Task: estimate the HSE result for the (100) surface of BaVNiAs2 (space group I-4m2) (4.0 Å film).
Answer: maximum atom-resolved spin moment 1.601 μ_B

Task: estimate the HISS+SOC result for a (100)-oriented ZrTaN3 surface (space group Pnma, No. 62) (11.4 Å thick).
Answer: VBM depth below vacuum 6.49 eV

Task: estimate the r²SCAN result for ScFe4P2 (space group P4_2/mnm, No. 136).
Answer: N(E) within ~0.4 eV of E_F 0.551 states/eV per atom, spin polarization near E_F -40.30 % and maximum atom-resolved spin moment 2.657 μ_B

Q: What does rVV10 give for HfZrVTe2Se4 (space group P1, No. 1)?
A: The ΔH_f is -0.88 eV/atom.

Q: What does GGA-PBEsol give for NbFeB4 (space group P6/mmm, No. 191)?
A: The lattice parameter a is 3.090 Å and the unit-cell parameter c is 5.787 Å.

Q: What does r²SCAN give for S substituting for Br in LiBr (space group P42/mnm) (1 in 16)?
A: The net spin magnetization integrated over the cell is 1 μ_B and the maximum atom-resolved spin moment is 0.516 μ_B.

Q: What does HSE give for Y2Rh2In (space group Immm, No. 71)?
A: The calculated band gap is 0.00 eV.

Q: What does rev-vdW-DF2 give for a sheet of In2TeSe (space group P-3m1, No. 164) (layer number N = 1)?
A: The cleaving energy is 0.25 J/m^2.

Q: What does GGA-PBEsol give for neutral C at an interstitial site (C_i) in CaAu2Zn5 (space group Immm, No. 71) (supercell of 24 atoms)?
A: The N(E) within ~0.4 eV of E_F is 0.335 states/eV per atom.

Task: estimate the r²SCAN result for PtPd3As (space group C2/m, No. 12).
Answer: N(E) within ~0.4 eV of E_F 0.478 states/eV per atom

Task: estimate the GGA-PBEsol result for Ba substituting for Sr in Sr2AuCu3Sn4 (space group C222) (1 in 6).
Answer: N(E) within ~0.4 eV of E_F 0.409 states/eV per atom

Q: What does r²SCAN give for Sr3MgIn (space group Cmcm, No. 63)?
A: The N(E) within ~0.2 eV of E_F is 0.636 states/eV per atom.

Q: What does GGA-PBEsol give for Sc2RuBi (space group P4/mmm) (remark: doubtful)?
A: The N(E) within ~0.2 eV of E_F is 0.291 states/eV per atom and the ⟨v_F⟩ is 6.439 10⁵ m/s.

Q: What does GGA-PBEsol give for FrCsTeCl6 (space group F-43m)?
A: The mean high-frequency relative permittivity is 3.406, the zero-frequency electronic refractive index (directional average) is 1.845 and the birefringence Δn (n_e − n_o) is 0.000.

Task: estimate the r²SCAN result for Cl at the C position (ClC) in Ni6In2C (space group P4/mmm, No. 123) (1 in every 4 substituted).
Answer: N(E) within ~0.4 eV of E_F 0.710 states/eV per atom

Q: What does r²SCAN give for Y7RuO12 (space group P1, No. 1) (close dopant pair)?
A: The net spin magnetization integrated over the cell is 2 μ_B and the maximum atom-resolved spin moment is 0.721 μ_B.

Task: estimate the r²SCAN result for NaCoNi2O6 (space group C2/m).
Answer: cell volume per atom 11.2 Å^3/atom

Q: What does r2SCAN+D4 give for a neutral He interstitial in InSbCl6 (space group P312) (24-atom cell, from the pure elements) (remark: doubtful: it includes the strain energy of another functional's geometry)?
A: The formation energy is 0.22 eV.

Q: What does r2SCAN+D3(BJ) give for CrSiTe3 (space group R-3, No. 148)?
A: The maximum atom-resolved spin moment is 3.319 μ_B.
In the lab, CrSiTe3 (R-3) shows an ordered moment of 2.86 μB (layered rhombohedral, single crystal, for Cr, 2 K, dc magnetization).

Task: estimate the r²SCAN result for Zr at the In position (ZrIn) (6-fold site) in Pt2In3 (space group P-3m1, No. 164) (1 in every 18 substituted) (remark: doubtful).
Answer: energy of substitution -0.74 eV

Q: What does r²SCAN give for a (100)-oriented Mg2SSe surface (space group Pmmn, No. 59) (7.5 Å thick)?
A: The γ_surf is 0.85 J/m^2.

Task: estimate the r²SCAN result for the (100) surface of Fe3Al (space group I4/mmm) (6.0 Å film) (remark: doubtful).
Answer: spin polarization near E_F -29.53 %

Q: What does HSE give for a neutral vacancy on the Cs sublattice (VCs) (16-fold site) in CsIn3 (space group F222, No. 22) (supercell of 24 atoms, under indium-rich conditions) (remark: doubtful: it includes the strain energy of another functional's geometry)?
A: The formation energy is 0.30 eV.

Q: What does OFR2 give for MgScSe2 (space group P-3m1, No. 164)?
A: The N(E) within ~0.4 eV of E_F is 0.365 states/eV per atom.

Q: What does r²SCAN give for Lu at the Y position (LuY) in AlB2-type YB2 (1 in every 8 substituted)?
A: The energy of substitution is -0.27 eV.

Task: estimate the optB88-vdW result for neutral Pt on the As site (PtAs) in PtSbAs (space group P2_13, No. 198) (48-atom cell, chemical potentials of the pure elements) (remark: doubtful: it includes the strain energy of another functional's geometry).
Answer: formation energy 1.63 eV

Task: estimate the optB88-vdW result for SrLaO4 (space group C2/m, No. 12).
Answer: N(E) within ~0.4 eV of E_F 0.979 states/eV per atom

Q: What does optB88-vdW give for the (10-10) surface of Y6MnSn2 (space group P-62m) (20.9 Å film)?
A: The N(E) within ~0.2 eV of E_F is 0.957 states/eV per atom and the maximum atom-resolved spin moment is 2.806 μ_B.

Task: estimate the r²SCAN result for Sc at the Hf position (ScHf) in Hf2Si (space group I4/mcm, No. 140) (1 in every 16 substituted).
Answer: energy of substitution 0.41 eV

Q: What does r2SCAN+rVV10 give for As at the S position (AsS) (site 5 of 8) in HgZn3S4 (space group Pm, No. 6) (1 in every 16 substituted) (remark: doubtful: the moment doesn't fit the electron count, so bands are partly filled on this k-mesh)?
A: The net spin magnetization integrated over the cell is 0.555 μ_B and the maximum atom-resolved spin moment is 0.145 μ_B.

Task: estimate the r²SCAN result for a neutral Al interstitial (Al_i) in Y3Ir2NiAl3 (space group P31m, No. 157) (supercell of 27 atoms).
Answer: N(E) within ~0.4 eV of E_F 0.501 states/eV per atom

Task: estimate the WC result for W at the Ag position (WAg) in Ag2O3 (space group Fdd2, No. 43) (1 in every 12 substituted).
Answer: calculated gap between the highest occupied and lowest unoccupied levels 0.000 eV